AgCrSe₂ in R-3m; r2SCAN meta-GGA; linear pressure coefficient of E_g: -26.0 meV/GPa; calculated V(dE_g/dV): 1.48 eV; calculated direct band gap deformation potential ∂E_g,dir/∂ln V: 3.76 eV; normalized volume derivative of the magnetic moment, (V/M)(dM/dV): 0.53; B: 56.8 GPa [expt.: AgCrSe2 (R3m): bulk modulus = 57.8 GPa (roughly, at room temperature, from ultrasonic speeds of sound)]
CaTiTeO6 in P312; r2SCAN meta-GGA; m_e*: 0.97 m_0
Ba₂Pd₂Zn in Immm; r2SCAN meta-GGA; barium 5d density of states at the Fermi energy per eV per barium atom: 0.93; palladium 4d density of states at the Fermi energy per eV per palladium atom: 0.19; zinc 3d density of states at the Fermi energy per eV per zinc atom: 0.008
C₁₄H₂₂O₈P₂S₂ in P-1; r2SCAN+rVV10; conduction-band effective mass along a: 5.5 m_0; electron m* at 3° relative to the a–b plane normal: 23 m_0